cesium hexafluorobromate(V) (No. 166), (11-20) in-plane biaxial strain of +2.25% | HISS+SOC | atomic volume 21 A^3/atom [experiment: unstrained CsBrF6 (R-3): volume 17.48 Å³/atom (diffraction)]
InVTiC (No. 164) | r²SCAN+D3(BJ) | atomic volume 14 A^3/atom
GaInSSe (No. 160), (0001) in-plane biaxial strain of -3% | vdW-DF3-opt1 | atomic volume 24 A^3/atom
Ga6La (No. 123) | r2SCAN | atomic volume 20 A^3/atom
Cs4Sn4Br5Cl7 (Pm) | r2SCAN | atomic volume 35 A^3/atom
TbCo2B2 (I4/mmm) | HSE06 (remark: not the ground state) | atomic volume 12 A^3/atom
V2Cs2Br5Cl (No. 38) | r²SCAN+rVV10 (remark: not the ground state) | atomic volume 31 A^3/atom
dilithium peroxide (No. 12), under an applied pressure of 6 GPa | PBEsol | atomic volume 8 A^3/atom [experiment: LiO (P63/mmc) at ambient pressure: volume 8.47 Å³/atom (diffraction)]
Ta2PdSi2 (Immm) | HSE06 | atomic volume 15 A^3/atom
BaSiTe3 (No. 12) | r2SCAN | atomic volume 37 A^3/atom
Be2SrBa3As4 (No. 8) | r2SCAN | atomic volume 30 A^3/atom
LaY2Si6 (No. 191) | OFR2 | atomic volume 20 A^3/atom
lutetium hexaboride (No. 221) | rev-vdW-DF2 | atomic volume 10 A^3/atom
carborundum (No. 44), under an applied pressure of 15 GPa | HSE06 | atomic volume 10 A^3/atom [experiment: SiC (R3m) at ambient pressure: volume 10.33 Å³/atom (diffraction)]
NiNbTa (No. 46) | SevenNet-0 (machine-learned potential) | atomic volume 16 A^3/atom
NaBeAs (P63/mmc) | r2SCAN | atomic volume 19 A^3/atom [experiment: volume 18.85 Å³/atom (diffraction)]